PET-MAD-S 1.6+D3(BJ) (machine-learned potential) run on AgSbS [C2/m] (remark: without LO-TO splitting) finished: highest zone-center phonon frequency = 278 cm⁻¹
r2SCAN run on Sr₂Al₂Si₂PN₅ [P1] (remark: without LO-TO splitting) finished: highest zone-center phonon frequency = 967 cm⁻¹
PBEsol run on Ba₄Zr₃PbO₁₂ [Im3̄m], under uniaxial strain of +1.6% in the [111] direction (remark: without LO-TO splitting) finished: highest zone-center phonon frequency = 750 cm⁻¹
PBEsol run on Mg₅CdZn₂O₈ [P4/mmm], at 10 GPa (remark: without LO-TO splitting) finished: highest zone-center phonon frequency = 679 cm⁻¹
GAM run on KAg₂Cl₃ [Immm] (remark: without LO-TO splitting) finished: highest zone-center phonon frequency = 193 cm⁻¹
MACE-MPA-0 (machine-learned potential) run on TiSiC2 [P-4m2], +1% uniaxial strain along [001] (remark: without LO-TO splitting) finished: highest zone-center phonon frequency = 641 cm⁻¹
PBEsol run on Sc₂PbHfO₆ [R3], using the Sc₂PbTiO₆ cell parameters (remark: without LO-TO splitting) finished: highest zone-center phonon frequency = 710 cm⁻¹
PBEsol run on BaPtCuZn [R3m] (remark: without LO-TO splitting) finished: highest zone-center phonon frequency = 216 cm⁻¹
PBEsol run on Ba2CuZn [R3m], at 3 GPa (remark: without LO-TO splitting) finished: highest zone-center phonon frequency = 179 cm⁻¹
PBEsol run on CsSrInI6 [P312] (remark: without LO-TO splitting) finished: highest zone-center phonon frequency = 147 cm⁻¹
PET-OMAD-S (machine-learned potential) run on Zr₂Nb₂Pd [I4/mmm] (remark: without LO-TO splitting) finished: highest zone-center phonon frequency = 222 cm⁻¹
PET-OMat-S (machine-learned potential) run on YZr₃ [P4/mmm] (remark: without LO-TO splitting) finished: highest zone-center phonon frequency = 168 cm⁻¹
HSE06 run on ZrTiCu [P4/nmm] (remark: without LO-TO splitting) finished: highest zone-center phonon frequency = 296 cm⁻¹
HSE06 run on CaMnSn [P4/nmm], using the CaRhSn cell parameters (remark: without LO-TO splitting) finished: highest zone-center phonon frequency = 236 cm⁻¹
PBEsol run on BeCdZn₂S₄ [I4̄2m] (remark: without LO-TO splitting) finished: highest zone-center phonon frequency = 540 cm⁻¹
PBEsol run on Ba₂HgP₂ [I4/mmm] (remark: without LO-TO splitting) finished: highest zone-center phonon frequency = 337 cm⁻¹
HSE06 run on Sc₃SeTe₂ [Immm] (remark: without LO-TO splitting) finished: highest zone-center phonon frequency = 280 cm⁻¹
PBEsol run on PbCd₄Se₅ [Imm2] (remark: without LO-TO splitting) finished: highest zone-center phonon frequency = 187 cm⁻¹
r2SCAN run on NaKInGaF6 [F-43m], +3% shear strain between [001] and [110] (remark: without LO-TO splitting) finished: highest zone-center phonon frequency = 539 cm⁻¹
PBEsol run on MgHg5Se4Te2 [P3m1], -1% biaxial strain in the (0001) plane (remark: without LO-TO splitting) finished: highest zone-center phonon frequency = 257 cm⁻¹
r²SCAN+D3(BJ)-ATM run on α-divanadium pentoxide (remark: without LO-TO splitting) finished: highest zone-center phonon frequency = 1048 cm⁻¹ [lab value: highest zone-centre phonon 996 cm⁻¹ (layered V2O5 (PDF 41-1426), powder, operando Raman spectroscopy)]
MACE-MPA-0 (machine-learned potential) run on YScInN₃ [P2/m] (remark: without LO-TO splitting) finished: highest zone-center phonon frequency = 564 cm⁻¹
PBEsol run on MgZn₄Se₃Te₂ [R3m], (0001) biaxial strain, ε = +1% (remark: without LO-TO splitting) finished: highest zone-center phonon frequency = 305 cm⁻¹
MACE-MPA-0 (machine-learned potential) run on Rb₂Ga₂SiGe [P6̄m2], (0001) biaxial strain, ε = +2% (remark: without LO-TO splitting) finished: highest zone-center phonon frequency = 259 cm⁻¹
r2SCAN run on In₂GaP₂As [I4̄m2], (001) biaxial strain, ε = +1.5% (remark: without LO-TO splitting) finished: highest zone-center phonon frequency = 326 cm⁻¹
WC run on MgGa₂Ge [P4/mmm] (remark: without LO-TO splitting) finished: highest zone-center phonon frequency = 221 cm⁻¹
HISS run on Ta₃Tl [P4/mmm], at 3 GPa (remark: without LO-TO splitting) finished: highest zone-center phonon frequency = 196 cm⁻¹
r2SCAN run on zircon-type ScVO4 [I41/amd] (remark: without LO-TO splitting) finished: highest zone-center phonon frequency = 939 cm⁻¹ [lab value: highest zone-centre phonon 914.2 cm⁻¹ (powder, Raman)]
SevenNet-0 (machine-learned potential) run on VFe₃ [Pm3̄m] (remark: without LO-TO splitting) finished: highest zone-center phonon frequency = 193 cm⁻¹
rVV10 run on Zn₂SiGeSe₆ [R3], under uniaxial strain of -1.5% in the [0001] direction (remark: without LO-TO splitting) finished: highest zone-center phonon frequency = 320 cm⁻¹
r2SCAN run on In₃BN₂P₂ [P4̄m2], (001) biaxial strain, ε = +1.5% (remark: without LO-TO splitting) finished: highest zone-center phonon frequency = 635 cm⁻¹
HSE06 run on Sc₂AgIn [P4/mmm], at 1 GPa (remark: doubtful; without LO-TO splitting) finished: highest zone-center phonon frequency = 225 cm⁻¹